DFT (PBEsol) predicts that PbFCl-type zirconium oxysulfide (under uniaxial strain of +3% in the [110] direction) has a hole mass (harmonic mean over directions) of 0.488 m_e, an energy relative to the unstrained cell of 8.975 meV/atom and a uniaxial stress, positive in tension of 7.068 GPa. DFT (PBE) predicts that orthorhombic AlGa3As4 [Amm2] (under uniaxial strain of -3% in the [001] direction) has a volume of 23.6 Å³/atom. PET-OMat-S (machine-learned potential) gives tetragonal Mg4CdSe5 [I-4m2] a formation energy of -1.12 eV/atom. LAK gives tetragonal Zn4GeSiO8 [I-4] (remark: doubtful: it includes the strain energy of another functional's geometry) a formation energy of -2.11 eV/atom. DFT (PBEsol) predicts that Zn6S2Se3Te [P3m1] has a volume of 22.2 Å³/atom. DFT (PBEsol) gives tetragonal SnAlTe2 [P4/mmm] a density of states within about 0.2 eV of the Fermi level of 0.420 states/eV per atom and a mean Fermi velocity of 6.016 10⁵ m/s. PET-OMat-S (machine-learned potential) predicts that trigonal ZnHgTe2 [P3m1] (under uniaxial strain of +1.5% in the [0001] direction) (remark: without LO-TO splitting) has a highest zone-center phonon of 155 cm-1. DFT (PBE) gives tetragonal GaPSe4 [I-4] ((001) plane strained biaxially by -1.2%) a strain normal to the (001) plane of 1.163 %. MACE-MPA-0 (machine-learned potential) gives α-aluminium oxide a formation energy of -3.17 eV/atom. Experiment gives Al2O3 (R-3c) a formation enthalpy of -1675.7 kJ/mol (α). DFT (PBE) predicts that orthorhombic MoNbN2 [Pmm2] has a volume of 10.5 Å³/atom. DFT-LDA gives tetragonal ZrHfSr2O6 [I4/m] (remark: doubtful) a hole mass (harmonic mean over directions) of 0.819 m_e. LCBOP (force field) gives an isolated sheet of carbon (εxx = +3%, other strain components zero, x ∥ shortest lattice vector) an energy relative to the unstrained cell of 22.51 meV/atom and a uniaxial stress, positive in tension of 8.827 N/m. DFT (PBEsol) predicts that ScZnAlO4 [R3m] has a volume of 11.3 Å³/atom. MACE-MPA-0 (machine-learned potential) predicts that hexagonal Co3Mn [P-6m2] has a lowest optical phonon at the zone centre (negative if imaginary) of 98.24 cm⁻¹. DFT (PBE) predicts that rhombohedral ZnSiPBi [R3m] (external pressure of 1 GPa) has a lattice constant a of 4.030 Å, a lattice constant c of 21.03 Å, a density of 5.614 g/cm³, a mean distance to the nearest neighbour of 2.442 Å, a shortest distance from P to its first shell of neighbours of 2.335 Å and a longest distance from P to its first shell of neighbours of 2.421 Å. r2SCAN+rVV10 predicts that B2 ruthenium aluminide [Pm-3m] has a volume of 13.2 Å³/atom. In the lab, it shows a volume of 13.39 Å³/atom (diffraction).